DFT results

[GW (G0W0 from PBE)] yttrium tantalate (#115): calculated smallest direct gap = 4.232 eV [measured: YTaO4 (C2/c): optical gap = 5.0 eV (single crystal, absorption edge from Tauc plots of polarized transmittance)]
[PBE+D3] SiO2 (P6222): volume = 13.8 Å³ per atom [measured: volume = 13.23 Å³/atom (diffraction)]
[LDA] ordered GeS₀.₅Se₀.₂₅Te₀.₂₅ (#6), under biaxial strain of +2% in the (001) plane, other dimensions fixed (remark: doubtful): energy relative to the unstrained cell = 5.843 meV/atom
[PBE+D3(BJ)] lithium tellurite (#15), under biaxial strain of -2.4% in the (001) plane: lattice constant a = 4.881 Å, lattice constant b = 9.314 Å, lattice constant c = 13.30 Å, density = 4.182 g/cm³, mean distance to the nearest neighbour = 1.884 Å, shortest distance from Li to its first shell of neighbours = 1.887 Å
[GGA-PBEsol] PtCoO₂ delafossite, under biaxial strain of +0.75% in the (112̄0) plane: volume = 10.2 Å³ per atom
[rSCAN] cesium hexabromostannate (#225): calculated smallest direct gap = 1.790 eV
[GGA-PBEsol] ordered SnGe₁.₅Si₀.₅N₄ (#8): calculated smallest direct gap = 1.132 eV
[GGA-PBEsol] Ti₅Ge₃ (#193), under biaxial strain of -3% in the (112̄0) plane: volume = 15.1 Å³ per atom [measured: unstrained Ti5Ge3 (P63/mcm): volume = 16.06 Å³/atom (diffraction)]
[GGA-PBE] SnPt₄Se₁₀, two-dimensional crystal: electron affinity = 4.34 eV
[r²SCAN] wolframite-type ScNbO4 (P2/c), +1% biaxial strain in the (001) plane: calculated band gap = 3.95 eV [measured: ScNbO4 (P2/c): optical gap = 4.8 eV (from a fit with excitons, not a Tauc plot, at room temperature, by diffuse reflectance, on a powder)]
[PET-OMat-S (machine-learned potential)] L12 PdCu3 (Pm-3m): volume = 12.8 Å³ per atom [measured: volume = 12.56 Å³/atom (diffraction)]
[EAM (force field)] Fe₂PtNi (#47): bulk modulus = 167 GPa
[HSE06@PBE] KYS₂ (#166), +1% uniaxial deformation along [112̄0]: calculated smallest direct gap = 4.185 eV
[TPSS] PbBi₂HfO₆ (#25): mean electron effective mass = 0.56 electron masses
[PBE+D3(BJ)] InSbSe₂Te (#160): volume = 27.5 Å³ per atom
[LDA] PbZnSe2 (P3m1): mean electron effective mass = 0.35 electron masses
[LDA] TiMoSi₄ (#38): calculated band gap = 0.00 eV
[GGA-PBE] PtNi₂Cu₄ (#160), +1% uniaxial deformation along [0001]: lattice constant a = 2.609 Å, lattice constant c = 44.30 Å, density = 10.81 g/cm³, mean distance to the nearest neighbour = 2.544 Å, shortest distance from Cu to its first shell of neighbours = 2.523 Å, longest distance from Cu to its first shell of neighbours = 2.733 Å
[PET-OMat-S (machine-learned potential)] ordered SnS₀.₄Se₀.₄Te₀.₂ (#166) (remark: without LO-TO splitting): highest zone-center phonon frequency = 209 cm⁻¹
[GGA-PBE] NaLi₂F₃ (#139): volume = 10.2 Å³ per atom
[PBEsol0] ScGaO₃ (#161): calculated band gap = 5.90 eV
[GGA-PBEsol] Ta5WN6 (Cm): formation energy = -1.13 eV per atom
[AM05] Ti2Ag (I4/mmm), on the lattice of Zr2Ag (remark: doubtful): density of states within about 0.2 eV of the Fermi level = 0.660 states/eV per atom
[TASK] ScBiO2Te (I4mm), -2% biaxial strain in the (110) plane: calculated smallest direct gap = 2.620 eV